PdCoSi2 (Pmmn, no. 59) by SevenNet-l3i5 (machine-learned potential) => arithmetic mean of the Voigt and Reuss shear moduli 35.16 GPa, isotropic Young's modulus in the Voigt–Reuss–Hill (VRH) scheme 94.26 GPa, frequency of the highest optical mode at Γ in the computed cell 420.3 cm^-1, Poisson's ratio (Voigt–Reuss–Hill average) 0.340, longitudinal sound velocity vl (polycrystalline) 4.457 km/s, polycrystalline shear wave velocity 2.192 km/s
Mg3Zn3SSe5 (Cm, no. 8), (2,2) superlattice by DFT (r2SCAN) => average volume per atom 23.9 A^3/atom
indium monosulfide, 2D form, two monolayers in the same orientation, sulfur above sulfur by PBE0@PBE => calculated smallest valence-to-conduction band gap at the same k-point 3.010 eV
Hf3ZrSiCN2 (Pm, no. 6), (1,1) superlattice by DFT-PBEsol => density of states N(E) averaged over approximately EF ± 0.4 eV 0.305 states/eV per atom
MoSe2, sheet, two layers, parallel, Se over Se by SevenNet-l3i5+D3(BJ) (machine-learned potential) => adhesion energy between the two layers 0.427 J/m^2
MnCoSi (P6_3/mmc, no. 194) by DFT (LDA) => density of states N(E) averaged over approximately EF ± 0.4 eV 0.888 states/eV per atom, spin polarization ratio near the Fermi energy -18.89 %, largest on-site spin moment 1.895 Bohr magnetons; vs experimental value: MnCoSi (Pnma): ordered moment = 2.6 μB (for Mn, at 4.2 K, by neutron diffraction)
EuIn2Si2 (P4mm, no. 99) by DFT-PBEsol => average volume per atom 27.3 A^3/atom
titanium diselenide, 2D form, two monolayers stacked with a 180° twist, selenium above deeper-lying selenium by DFT (LDA) => work function Φ 5.59 eV
TiTaWVC2 (Pm, no. 6), (1,1) superlattice by DFT-PBE => average volume per atom 12.6 A^3/atom
TiMo2RuCN (Pmm2, no. 25), (2,2) superlattice by DFT-PBEsol => average volume per atom 11.7 A^3/atom
TiTaMo (Imma, no. 74) by DFT-PBE => average volume per atom 17.0 A^3/atom
Cs2Ta2Se3S3 (P3m1, no. 156), (1,1) superlattice by PET-OMat-S (machine-learned potential) => frequency of the highest optical mode at Γ in the computed cell 410.3 cm^-1
hexagonal InGaO3 (P6_3/mmc, no. 194) by DFT-PBEsol => a-axis length 3.329 Å, length of lattice vector c 12.06 Å, density ρ 6.672 g/cm3, mean nearest-neighbour distance 1.992 Å, mean interatomic distance between gallium and its 5 nearest neighbouring atoms 1.938 Å; vs experimental value: a = 3.31, c = 12.039 Å (database record of J. Inorg. Nucl. Chem. 30)
HfNbC2 (P-6m2) by DFT-PBE => density of states N(E) averaged over approximately EF ± 0.4 eV 0.281 states/eV per atom
cubic perovskite strontium zirconium oxide by DFT-PBE => density ρ 5.185 g/cm3, mean nearest-neighbour distance 2.259 Å, a-axis length 4.173 Å, mean interatomic distance between strontium and its 12 nearest neighbouring atoms 2.950 Å; vs experimental value: density = 5.48 g/cm³ (cubic, theoretical (X-ray) density), a = 4.154 Å (cubic perovskite)
VSSe, 2D form, two monolayers in the same orientation, selenium above selenium by PBE+D3(BJ) (remark: doubtful) => adhesion energy between the two layers 0.642 J/m^2